DFT results

crystal & space group & system & functional & remark & calculated band gap [eV] & experimental value \\
\hline
cubic strontium fluoride & - & - & PBE0@PBE & - & 9.93 & - \\
PtIrSi$_{2}$ (platinum iridium silicide) & Pmn2$_{1}$ & (100)-oriented surface, 7.1 Å film & PBE+rVV10L & - & 0.00 & - \\
BaNi$_{2}$P$_{2}$ (barium nickel phosphide) & I4/mmm & (101)-oriented surface, 7.5 Å film & GGA-PBE & - & 0.00 & bulk BaNi2P2 (122 type, I4/mmm): band gap 0 eV (a metal, no gap) \\
cubic silicon diphosphide & - & (001)-oriented surface, 8.5 Å film & GGA-PBEsol & - & 0.00 & bulk SiP2 (Pnma): optical gap 2.06 eV (5.5 K, A-exciton photoluminescence) \\
RuTe2 & Pa-3 & (001) surface, 12.8 Å film & r²SCAN+rVV10 & - & 0.53 & bulk RuTe2 (Pa-3): band gap 0.39 eV (single crystal, optical absorption) \\
orthorhombic lanthanum scandate & - & - & GGA-PBE & - & 3.97 & band gap 6.0 eV (onset of optical conductivity) \\
Al$_{2}$AsBi & P3m1 & - & LAK & doubtful: so small a gap may close between the k-points & 0.07 & - \\
cadmium antimonide (CdSb) & Pbca & - & LAK & - & 0.51 & band gap 0.5 eV \\